Simulation summary

## Zn8TeSe2S5 (I-4), start: r²SCAN
GW (G0W0 from r2SCAN) results
calculated E_gap: 3.0 eV

## Y3NiAl3Si2 (P-62m)
r²SCAN results
calculated E_gap: 0.0 eV

## Ca3MgHf3ZrO12 (P4_1)
G0W0 with spin-orbit coupling results
calculated E_gap: 6.7 eV

## NH4NaLi2Lu3Be2F17 (R3)
HSE06 results
calculated E_gap: 8.8 eV

## 4H-zinc monosulfide
HSE06 results
calculated E_gap: 3.4 eV
experiment: band gap = 3.85 eV (4H)

## Be3ZnGe4As8 (P-4)
r²SCAN results
calculated E_gap: 0.9 eV

## BiScHf2O8 (P2)
DD-r2SCANH with spin-orbit coupling results
calculated E_gap: 3.9 eV

## TiWC2 (P6_3/mmc)
HSE06 results
calculated E_gap: 0.0 eV

## BeGeN2 (P3m1)
HSE06 results
calculated E_gap: 3.6 eV
experiment: BeGeN2 (Pmc21): band gap = 4.9 eV (powder, diffuse reflectance)

## BaCdPF (P4/nmm)
r2SCAN+rVV10 results
calculated E_gap: 1.4 eV

## Cd2SnGeN4 (I-4)
HSE06 results
calculated E_gap: 1.2 eV

## ordered Ga0.25Al0.75N (P-43m)
DD-RSH-CAM with spin-orbit coupling results
calculated E_gap: 5.5 eV
experiment: Ga0.25Al0.75N (alloy, wurtzite, P63mc): band gap = 5.25 eV (film, 300 K, deep-UV photoluminescence)

## BeZn2P2 (P1)
r²SCAN results
calculated E_gap: 0.9 eV

## delafossite copper(I) gallium oxide
DD-RSH-CAM with spin-orbit coupling results
calculated E_gap: 3.2 eV
experiment: band gap = 2.55 eV (powder, optical absorption)

## Na3Mg2Zn2Al3S10 (I-42d)
r²SCAN results
calculated E_gap: 3.6 eV

## cubic HfO2 (Fm-3m)
r²SCAN results
calculated E_gap: 4.3 eV
experiment: HfO2 (phase not stated): band gap = 5.6 eV

## Sr5Cd3Sb3F7 (P4/nmm)
r2SCAN+rVV10 results
calculated E_gap: 1.4 eV

## Tl2Ge2O7 (P41212)
HSE06 results
calculated E_gap: 1.9 eV

## NaBaTiSbO6 (P4/nmm)
HSE06 results
calculated E_gap: 4.0 eV

## PbHfO4 (P2_12_12)
r²SCAN results
calculated E_gap: 1.8 eV

## TiNi6Si (Fm-3m)
r²SCAN results
calculated E_gap: 0.0 eV

## Gd3ZrO (Pm-3m)
r²SCAN results
calculated E_gap: 0.0 eV

## Ta2Si (ditantalum silicide) (P6_3/mmc)
r²SCAN results
calculated E_gap: 0.0 eV
experiment: Ta2Si (I4/mcm): band gap = 0 eV (metallic, no gap)

## Na4Sr4ZrTiO10 (P4)
r²SCAN results
calculated E_gap: 4.0 eV